- TiAs in P63/mmc, at 7.5 GPa: r2SCAN meta-GGA phonon-limited in-plane resistivity ρ_ab at room temperature 27.48 micro-ohm cm, phonon contribution to the c-axis resistivity at room temperature 36.01 micro-ohm cm, electron-phonon coupling strength λ 0.171, mean free path l_e of conduction electrons at room temperature 8.201 nm
- LuO7Si2Y in C2, no. 5: DFT-LDA volume 12 Å3/atom
- AlAs2Ga5P4 in P3m1, no. 156, +2% strain applied along the [11-20] axis: DFT (PBEsol) volume 21 Å3/atom
- As4Cd4CsK2Rb in C2/m, no. 12: optB88-vdW calculated bandgap energy 0.0 eV
- orthorhombic silicon disulfide: r2SCAN+D3(BJ) volume 24 Å3/atom; vs experiment: volume = 24.65 Å³/atom (diffraction)
- delafossite CoO2Pt: WC (remark: doubtful: the average over energy may be far from the value at the Fermi level itself, and can even change the other way) near-Fermi-level density of states (DOS, window half-width ≈ 0.2 eV) 0.177 states/eV per atom
- As4Ba3Cd2Cu2 in P-3m1, no. 164: HSE06 hybrid DFT Debye temperature from elastic constants 261.2 K
- Sb3ScSe4Te2 in Cm, no. 8: MACE-MPA-0+D3(BJ) (machine-learned potential) volume 28 Å3/atom
- CoTe4Zn3 in P-42m, no. 111: HISS calculated bandgap energy 2.7 eV
- H6InKRu in P312, no. 149: DFT (PBEsol) formation energy per atom -0.2 eV/atom
- VAl3 in Pm-3m, at 12 GPa: DFT (PBEsol) lowest ω_opt(Γ) (< 0 if imaginary) 284.4 cm⁻¹
- O3ScV in R3c, no. 161: MACE-MPA-0 (machine-learned potential) transverse acoustic velocity v_T in polycrystalline form 4.102 km/s, Debye temperature from elastic constants 609.9 K